DFT-r2SCAN predicts that orthorhombic Hf3 Ir2 Mo1 (Cmmm) has a density ρ of 16.11 g/cm3, an average nearest-neighbor distance ⟨d_NN⟩ of 2.822 angstrom, a length of lattice vector a of 4.576 angstrom, a b-axis lattice constant of 13.74 angstrom, a unit cell dimension c of 3.330 angstrom and a ⟨d_NN⟩ (Hf site, 8-fold coordination) of 2.831 angstrom.
DFT-r2SCAN predicts that A15 Mo3Sn (-1.6% (110) biaxial strain) has a density ρ of 10.40 g/cm3, an average nearest-neighbor distance ⟨d_NN⟩ of 2.597 angstrom, a shortest Sn–neighbor distance in the first coordination shell of 2.813 angstrom, a largest Sn–ligand distance in the first coordination shell of 2.868 angstrom and a strain along the (110) plane normal of 1.426 %.
DFT-r2SCAN predicts that cubic Br1 Cl3 Li3 Na1 (Pm-3m) has a density ρ of 2.487 g/cm3, an average nearest-neighbor distance ⟨d_NN⟩ of 2.678 angstrom, a length of lattice vector a of 5.356 angstrom, an average nearest-neighbor distance around Li (CN = 6) of 2.678 angstrom and an average nearest-neighbor distance around Na (CN = 6) of 2.678 angstrom.
DFT-r2SCAN predicts that FeMoAl (P-3m1) (remark: not the ground state) has a density ρ of 7.164 g/cm3, an average nearest-neighbor distance ⟨d_NN⟩ of 2.555 angstrom, a length of lattice vector a of 4.213 angstrom, a unit cell dimension c of 5.392 angstrom, an average nearest-neighbor distance around Fe (CN = 14) of 2.800 angstrom and an average nearest-neighbor distance around Mo (CN = 14) of 2.811 angstrom.
DFT-r2SCAN predicts that Li4CuSi (P4/mmm) has a density ρ of 1.748 g/cm3, an average nearest-neighbor distance ⟨d_NN⟩ of 2.620 angstrom, a length of lattice vector a of 4.252 angstrom, a unit cell dimension c of 6.270 angstrom and a ⟨d_NN⟩ (Li site, 10-fold coordination) of 2.887 angstrom.
DFT-r2SCAN predicts that MgO (Pm-3m) has a density ρ of 3.707 g/cm3, an average nearest-neighbor distance ⟨d_NN⟩ of 2.272 angstrom, a length of lattice vector a of 2.623 angstrom and a d_min(Mg–any atom) of 2.272 angstrom. As measured, MgO (Fm-3m) has a density of 3.58 g/cm³ (Irtran 5).
DFT-PBEsol predicts that tetragonal La1 O1 Sc1 Te2 (P4/nmm) has a density ρ of 6.003 g/cm3, an average nearest-neighbor distance ⟨d_NN⟩ of 2.613 angstrom, a length of lattice vector a of 4.122 angstrom, a unit cell dimension c of 14.82 angstrom and a ⟨d_NN⟩ (Sc site, 4-fold coordination) of 2.872 angstrom.
DFT-r2SCAN predicts that tetragonal Ni1 Si1 Zn1 (P42/mmc) has a density ρ of 6.112 g/cm3, an average nearest-neighbor distance ⟨d_NN⟩ of 2.379 angstrom, a length of lattice vector a of 3.975 angstrom, a unit cell dimension c of 5.234 angstrom and a ⟨d_NN⟩ (Si site, 10-fold coordination) of 2.599 angstrom.
DFT-r2SCAN predicts that trigonal S1 Sn6 Te5 (P-3m1) has a density ρ of 6.198 g/cm3, an average nearest-neighbor distance ⟨d_NN⟩ of 3.120 angstrom, a length of lattice vector a of 4.442 angstrom, a unit cell dimension c of 21.68 angstrom and a ⟨d_NN⟩ (Sn site, 6-fold coordination) of 3.139 angstrom.
DFT-r2SCAN gives B8P5Sb3 (Pm) a density ρ of 4.534 g/cm3, an average nearest-neighbor distance ⟨d_NN⟩ of 2.009 angstrom, a length of lattice vector a of 5.593 angstrom, a b-axis lattice constant of 3.374 angstrom, a unit cell dimension c of 11.77 angstrom and a β angle of the conventional unit cell of 90.01 deg.
DFT-r2SCAN predicts that cubic Be1 S2 (Pa-3) has a density ρ of 2.848 g/cm3, an average nearest-neighbor distance ⟨d_NN⟩ of 2.155 angstrom, a length of lattice vector a of 5.546 angstrom and an average S-site bond length (first coordination sphere) of 2.065 angstrom.
DFT-r2SCAN gives hexagonal Ga3 N1 P2 (P63mc) a density ρ of 4.594 g/cm3, an average nearest-neighbor distance ⟨d_NN⟩ of 2.156 angstrom, a length of lattice vector a of 3.639 angstrom, a unit cell dimension c of 17.97 angstrom and an average Ga-site bond length (first coordination sphere) of 2.222 angstrom.
DFT-r2SCAN predicts that CdHg2SnTe4 (I-4) has a density ρ of 6.227 g/cm3, an average nearest-neighbor distance ⟨d_NN⟩ of 2.887 angstrom, a length of lattice vector a of 6.735 angstrom, a unit cell dimension c of 13.44 angstrom and a ⟨d_NN⟩ (Sn site, 4-fold coordination) of 3.081 angstrom.
r2SCAN+D3(BJ) gives orthorhombic bismuth sulfide a density ρ of 6.823 g/cm3, an average nearest-neighbor distance ⟨d_NN⟩ of 2.654 angstrom, a length of lattice vector a of 11.36 angstrom, a b-axis lattice constant of 3.982 angstrom, a unit cell dimension c of 11.07 angstrom and an average Bi-site bond length (first coordination sphere) of 2.756 angstrom. Experiment gives it a density of 6.8081 g/cm³ (bismuthinite, stibnite type, 299 K, X-ray diffraction) and a = 11.269, b = 3.972, c = 11.129 Å (diffraction, on the paper's own axes).
DFT-r2SCAN predicts that monoclinic Ga4 Nb1 Ta3 (Cm) has a density ρ of 11.69 g/cm3, an average nearest-neighbor distance ⟨d_NN⟩ of 2.521 angstrom, a length of lattice vector a of 7.030 angstrom, a b-axis lattice constant of 7.467 angstrom, a unit cell dimension c of 5.253 angstrom and a β angle of the conventional unit cell of 109.5 deg.
DFT-r2SCAN gives tetragonal Mg5 Se1 Te4 (I-4m2) a density ρ of 3.671 g/cm3, an average nearest-neighbor distance ⟨d_NN⟩ of 2.739 angstrom, a length of lattice vector a of 4.510 angstrom, a unit cell dimension c of 31.62 angstrom and a ⟨d_NN⟩ (Se site, 4-fold coordination) of 2.625 angstrom.
DFT-r2SCAN gives tetragonal Cd1 Hg4 S3 Se2 (I4mm) a density ρ of 8.830 g/cm3, an average nearest-neighbor distance ⟨d_NN⟩ of 2.722 angstrom, a length of lattice vector a of 3.972 angstrom, a unit cell dimension c of 27.87 angstrom and a ⟨d_NN⟩ (Hg site, 6-fold coordination) of 2.800 angstrom.
DFT-r2SCAN gives rhombohedral N6 Nb1 Ti2 W3 (R3) a density ρ of 11.40 g/cm3, an average nearest-neighbor distance ⟨d_NN⟩ of 2.149 angstrom, a length of lattice vector a of 4.936 angstrom, a unit cell dimension c of 17.06 angstrom and a ⟨d_NN⟩ (W site, 6-fold coordination) of 2.174 angstrom.
r2SCAN+rVV10 predicts that orthorhombic C3 Ge1 Hf3 Sn1 (Pmm2) has a density ρ of 8.694 g/cm3, an average nearest-neighbor distance ⟨d_NN⟩ of 2.205 angstrom, a length of lattice vector a of 3.517 angstrom, a b-axis lattice constant of 3.596 angstrom, a unit cell dimension c of 11.52 angstrom and an average Hf-site bond length (first coordination sphere) of 2.158 angstrom.
DFT-r2SCAN predicts that rhombohedral Al2 In3 N3 Sb2 (R3m) has a density ρ of 5.757 g/cm3, an average nearest-neighbor distance ⟨d_NN⟩ of 2.173 angstrom, a length of lattice vector a of 3.449 angstrom and a ⟨d_NN⟩ (N site, 4-fold coordination) of 2.118 angstrom.
DFT-r2SCAN predicts that orthorhombic Ca2 Mg1 S3 (Immm) has a density ρ of 2.606 g/cm3, an average nearest-neighbor distance ⟨d_NN⟩ of 2.715 angstrom, a length of lattice vector a of 3.899 angstrom, a b-axis lattice constant of 5.594 angstrom, a unit cell dimension c of 11.72 angstrom and a ⟨d_NN⟩ (Ca site, 6-fold coordination) of 2.807 angstrom.
DFT-r2SCAN predicts that γ-MgH2 (Pbcn) (started as Pca21) has a density ρ of 1.486 g/cm3, an average nearest-neighbor distance ⟨d_NN⟩ of 1.903 angstrom, a length of lattice vector a of 4.462 angstrom, a b-axis lattice constant of 5.388 angstrom, a unit cell dimension c of 4.892 angstrom and a d_min(Mg–any atom) of 1.903 angstrom. As measured, it has a = 4.521, b = 5.438, c = 4.934 Å (295 K, powder diffraction, on the paper's own axes). As measured, MgH2 (P42/mnm) has a density of 1.45 g/cm³.
DFT-HSE06 gives triclinic Al2 Ga2 Se1 Te5 (P1) a density ρ of 4.783 g/cm3, an average nearest-neighbor distance ⟨d_NN⟩ of 2.529 angstrom, a length of lattice vector a of 7.240 angstrom, a b-axis lattice constant of 7.262 angstrom, a unit cell dimension c of 7.991 angstrom and an average nearest-neighbor distance around Se (CN = 2) of 2.348 angstrom.
DFT-r2SCAN predicts that ZrAu3 (I4/mmm) has a density ρ of 15.45 g/cm3, an average nearest-neighbor distance ⟨d_NN⟩ of 2.906 angstrom, a length of lattice vector a of 4.383 angstrom, a unit cell dimension c of 7.636 angstrom and a ⟨d_NN⟩ (Zr site, 12-fold coordination) of 2.970 angstrom.
DFT-r2SCAN gives cubic Al3 Rh1 (Pm-3n) a density ρ of 5.281 g/cm3, an average nearest-neighbor distance ⟨d_NN⟩ of 2.508 angstrom, a length of lattice vector a of 4.872 angstrom and a d_min(Rh–any atom) of 2.723 angstrom.
DFT-r2SCAN predicts that orthorhombic Al2 Ca1 S1 Se3 (Ccc2) has a density ρ of 3.496 g/cm3, an average nearest-neighbor distance ⟨d_NN⟩ of 2.435 angstrom, a length of lattice vector a of 6.151 angstrom, a b-axis lattice constant of 10.64 angstrom, a unit cell dimension c of 10.53 angstrom and an average nearest-neighbor distance around Se (CN = 2) of 2.399 angstrom.
DFT-r2SCAN predicts that Zr2MoPd (Fm-3m) has a density ρ of 8.714 g/cm3, an average nearest-neighbor distance ⟨d_NN⟩ of 2.877 angstrom, a length of lattice vector a of 6.644 angstrom and a ⟨d_NN⟩ (Zr site, 8-fold coordination) of 2.877 angstrom.
DFT-r2SCAN gives rhombohedral Ba3 O9 Sc4 (R-3) a density ρ of 5.304 g/cm3, an average nearest-neighbor distance ⟨d_NN⟩ of 2.193 angstrom and a length of lattice vector a of 5.788 angstrom.
DFT-r2SCAN gives trigonal Al2 Ga3 In1 Sb6 (P3m1) a density ρ of 5.100 g/cm3, an average nearest-neighbor distance ⟨d_NN⟩ of 2.679 angstrom, a length of lattice vector a of 4.381 angstrom, a unit cell dimension c of 21.71 angstrom and a ⟨d_NN⟩ (Sb site, 4-fold coordination) of 2.694 angstrom.
DFT-r2SCAN gives rhombohedral Al2 Ga3 P3 Sb2 (R3m) a density ρ of 4.205 g/cm3, an average nearest-neighbor distance ⟨d_NN⟩ of 2.422 angstrom, a length of lattice vector a of 4.056 angstrom, a unit cell dimension c of 49.85 angstrom and a ⟨d_NN⟩ (Sb site, 4-fold coordination) of 2.584 angstrom.
DFT-r2SCAN gives Fe7Mn (Im-3m) a density ρ of 7.628 g/cm3, an average nearest-neighbor distance ⟨d_NN⟩ of 2.507 angstrom, a length of lattice vector a of 5.790 angstrom and a ⟨d_NN⟩ (Mn site, 8-fold coordination) of 2.507 angstrom.
DFT-HSE06 predicts that zinc-blende InP (F-43m) (-2% biaxial strain in the (110) plane) has a density ρ of 4.835 g/cm3, an average nearest-neighbor distance ⟨d_NN⟩ of 2.525 angstrom, a shortest P–neighbor distance in the first coordination shell of 2.525 angstrom, a largest P–ligand distance in the first coordination shell of 2.544 angstrom and a strain along the (110) plane normal of 1.457 %. Experimentally, unstrained InP (F-43m) has a density of 4.79 g/cm³ (theoretical density).